Compound & Space group & Theory & Modulus of rigidity [GPa] & Modulus of elasticity [GPa] & experiment \\
\hline
rock-salt InP & - & DFT (r2SCAN) & 43 & 109 & InP (F-43m): shear modulus 34.3 GPa (isotropic average of measured elastic constants), Young's modulus 89 GPa \\
EuF2 & Fm-3m & DFT (r2SCAN) & 33 & 87 & shear modulus 30.81 GPa (fluorite, 300 K, Hill average, ultrasonic pulse) \\
NbTi3C4 & Cmmm & r2SCAN+rVV10 & 211 & 506 & Ti0.75Nb0.25C (alloy, Fm-3m): Young's modulus 497 GPa (nanoindentation) \\
Al3Ba3N5 & C2/c & DFT (r2SCAN) & 32 & 85 & - \\
AlCo3Sc2 & R-3m & DFT (r2SCAN) & 52 & 137 & - \\
Pd6TiCa & P4/mmm & DFT (r2SCAN) & 51 & 135 & - \\
MoO2Br2 & Cc & r2SCAN+D4 & 13 & 34 & - \\
Zn2Si2AsP3 & C2 & r2SCAN+rVV10 & 57 & 141 & - \\